First-principles data

In the lab, unstrained K2AgF4 (Cmce) shows a volume of 17.95 Å³/atom (200 K, diffraction). PBEsol gives K2AgF4 [I4/mmm] (-1.5% biaxial strain in the (110) plane) a volume of 17.3 Å³ per atom.
LDA predicts that trigonal Al2NP [P-3m1] has a density of states within about 0.2 eV of the Fermi level of 0.293 states/eV per atom and a mean Fermi velocity of 10.19 10⁵ m/s.
r²SCAN predicts that orthorhombic V4ZrN5 [Immm] has a lattice constant a of 2.990 Å, a lattice constant b of 4.220 Å, a lattice constant c of 14.97 Å, a density of 6.416 g/cm³, a mean distance to the nearest neighbour of 2.042 Å and a shortest distance from N to its first shell of neighbours of 2.018 Å.
Measurements on Ga0.75Al0.25N (alloy, P63mc) find a band gap of 3.95 eV (film, 106 nm, 300 K, spectroscopic ellipsometry). GLLB-SC predicts that orthorhombic ordered Ga0.75Al0.25N [Pmc2_1] has a theoretical band gap of 3.63 eV.
rev-vdW-DF2 predicts that monoclinic NiMnP2S6 [C2] (-1.2% (001) biaxial strain) has a volume of 18.6 Å³ per atom.
PBE0@PBE predicts that trigonal GaIn3Se2S2 [P3m1] ((0001) biaxial strain, ε_∥ = +3%, ε_⊥ = 0) has a theoretical band gap of 0.94 eV.
PBE gives tetragonal NiTiGe [P4/nmm] a volume of 14.3 Å³ per atom.
WC predicts that Ga2Al2SbAs3 [Cm] (+0.75% biaxial strain in the (010) plane) has a theoretical smallest direct gap of 0.332 eV.
revPBE predicts that rhombohedral FeNiO3 [R32] has a density of states within about 0.2 eV of the Fermi level of 0.630 states/eV per atom and a largest spin moment on one atom of 2.992 μB.
PET-OMAD-S (machine-learned potential) gives monoclinic Ge3SSeTe [Cm] (ε_[001] = +0.8%, uniaxial) a volume of 23.2 Å³ per atom.
PBEsol gives trigonal Zn6S5Se [P3m1] (+0.75% (0001) biaxial strain) an electron effective mass of 0.15 electron masses.
GLLB-SC predicts that orthorhombic ordered Ge0.5Si0.5O2 [Fmmm] (at 16 GPa) has a theoretical smallest direct gap of 8.579 eV.
vdW-DF-cx gives rhombohedral ordered Mg0.5Zn0.5O [R-3m] a volume of 9.7 Å³ per atom.
PBEsol gives BaSnHf2O6 [Pmm2] a shear modulus (Hill average) of 74.17 GPa, a Young's modulus (Hill average) of 191.7 GPa, a Poisson's ratio (Hill average) of 0.292, a longitudinal speed of sound in a polycrystal of 5.511 km/s and a transverse speed of sound in a polycrystal of 2.985 km/s.
rev-vdW-DF2 predicts that rhombohedral Ru2BiAsO6 [R3] (at 12 GPa) has a volume of 11.1 Å³ per atom.
r2SCAN+SOC gives B2 MgSc [Pm-3m] a volume of 23.3 Å³ per atom.
PBEsol gives cubic NbTaNa2Se6 [Fm-3m] (at 4 GPa) a theoretical band gap of 0.00 eV.
PBEsol predicts that trigonal Y2ScN3 [P-3m1] has a formation energy of -1.91 eV per atom.
HSE06@PBE gives monoclinic HgCdMg2Te4 [Cm] (-0.75% (001) biaxial strain) a theoretical smallest direct gap of 1.788 eV.
PBE gives tetragonal VNiBa2O6 [P4/mmm] a density of states within about 0.2 eV of the Fermi level of 0.531 states/eV per atom, a spin polarisation near the Fermi level of -74.91 % and a largest spin moment on one atom of 1.026 μB.
HSE06@PBE gives a 2D form of Bi3SbTe6 (uniaxial strain ε_xx = +2.4%, x ∥ shortest lattice vector) a theoretical smallest direct gap of 1.506 eV.
PET-OMat-S (machine-learned potential) gives rhombohedral ordered Ge0.125Si0.875 [R3] (-4.5% (0001) biaxial strain) a volume of 17.7 Å³ per atom.
GFN1-xTB (tight binding) predicts that SnGe6Si [R3m] (-1% biaxial strain in the (11-20) plane) has a theoretical band gap of 0.00 eV.
GFN1-xTB (tight binding) gives Li3Ti8O16 [P-4m2] (+3% uniaxial strain along [001]) a density of states within about 0.4 eV of the Fermi level of 0.442 states/eV per atom, an energy relative to the unstrained cell of 2.294 meV/atom and a uniaxial stress, positive in tension of 2.933 GPa.